Computed values

* CoFe (R-3m): GGA-PBE magnetic moment per atom 1.90 μB per atom [measured: CoFe (phase not stated): saturation moment per atom = 2.4 μB (293 K)]
* hcp copper: GGA-PBEsol mean atomic volume 11.4 Å^3/atom [measured: Cu (Fm-3m): volume = 11.81 Å³/atom (diffraction)]
* LN (C2/m), under uniaxial strain of +1.6% in the [100] direction: HSE06@PBE calculated Eg 5.66 eV [measured: unstrained LiNbO3 (ferroelectric, R3c): optical gap = 3.78 eV (direct, optical absorption)]
* TaMo₃N₄ (P2/m), under uniaxial strain of +2.25% in the [001] direction: DFT-LDA DOS within ~0.2 eV of EF 0.505 states/eV per atom
* scandium orthoniobate (P-4m2), under an applied pressure of 12 GPa: PW91 mh* (harmonic average over directions) 1.135 m_0
* Ti₆BSi₂ (P-62m): SevenNet-l3i5 (machine-learned potential) mean atomic volume 14.7 Å^3/atom [measured: volume = 14.86 Å³/atom (diffraction)]
* SiO2 (P6222), +1.5% biaxial strain in the (10-10) plane: r²SCAN+D3(BJ) calculated Eg 6.03 eV [measured: unstrained SiO2 (phase not stated): band gap = 9.0 eV (300 K)]
* ordered GeSe₀.₅Te₀.₅ (P2₁/m), sheared by +3.6% between the [010] and [100] axes: DFT-LDA energy difference ΔE with respect to the unstrained lattice 6.198 meV atom⁻¹, shear component of the stress tensor 2.291 GPa